DFT results

KCuPaS4 [P21/m] / HSE06 hybrid DFT / theoretical band gap with spin-orbit coupling: 0.00 eV
Y6Si2TeSe3 [C2/m] / HSE06 hybrid DFT / theoretical band gap with spin-orbit coupling: 0.00 eV
Ba3Al2Sn4 [C2/m] / HSE06 hybrid DFT / theoretical band gap with spin-orbit coupling: 0.00 eV
CrMnPt2 [Pmmm] / r2SCAN meta-GGA / theoretical band gap with spin-orbit coupling: 0.00 eV
Ba3Li4Sn8 [C2/m, monoclinic] / r2SCAN meta-GGA / theoretical band gap with spin-orbit coupling: 0.00 eV
Sr2NiCuSn4 [Amm2] / r2SCAN meta-GGA / theoretical band gap with spin-orbit coupling: 0.00 eV
Sc6Sb2TeSe3 [C2/m] / HSE06 hybrid DFT / theoretical band gap with spin-orbit coupling: 0.00 eV
Bi5CoFe4O15 [P1, triclinic] / HSE06 hybrid DFT / theoretical band gap with spin-orbit coupling: 2.96 eV
AmCu2NbO8Ra2 [P4/mmm, tetragonal] / r2SCAN meta-GGA / theoretical band gap with spin-orbit coupling: 0.00 eV
CoTeY4 [Pnma, orthorhombic] / r2SCAN meta-GGA / theoretical band gap with spin-orbit coupling: 0.00 eV
Ir4NaP12 [Im-3, cubic] / r2SCAN meta-GGA / theoretical band gap with spin-orbit coupling: 0.00 eV
NbSnTi6 [Amm2, orthorhombic] / r2SCAN meta-GGA / theoretical band gap with spin-orbit coupling: 0.00 eV
ordered La2BiAs0.5P0.5 [P2/m, monoclinic] / r2SCAN+rVV10 / theoretical band gap with spin-orbit coupling: 0.00 eV
PtSnTe4 [P2/m, monoclinic] / HSE06 hybrid DFT / theoretical band gap with spin-orbit coupling: 0.00 eV
FeNiSb4 [P2/m, monoclinic] / r2SCAN meta-GGA / theoretical band gap with spin-orbit coupling: 0.00 eV
BiInPd5 [P4/mmm, tetragonal] / HSE06 hybrid DFT / theoretical band gap with spin-orbit coupling: 0.00 eV
Ba6Au3Ga [P21/m] / r2SCAN meta-GGA / theoretical band gap with spin-orbit coupling: 0.00 eV
FeTi3Te6 [R-3] / r2SCAN meta-GGA / theoretical band gap with spin-orbit coupling: 0.00 eV
Ge2Pt2Zn3 [P6_3/mmc, hexagonal] / r2SCAN meta-GGA / theoretical band gap with spin-orbit coupling: 0.00 eV
AlHfNi2 [P6_3/mmc, hexagonal] / r2SCAN meta-GGA / theoretical band gap with spin-orbit coupling: 0.00 eV; vs measured: AlHfNi2 (Fm-3m): band gap 0 eV (a metal, no gap)
Ag2AlAuY4 [R-3m, rhombohedral] / r2SCAN meta-GGA / theoretical band gap with spin-orbit coupling: 0.00 eV
Ir2NiY4 [R-3m, rhombohedral] / r2SCAN meta-GGA / theoretical band gap with spin-orbit coupling: 0.00 eV
N6TaTi2Zr3 [C2/m, monoclinic] / r2SCAN meta-GGA / theoretical band gap with spin-orbit coupling: 0.00 eV
CdSn5Br12 [C2/m] / r2SCAN+rVV10 / theoretical band gap with spin-orbit coupling: 2.33 eV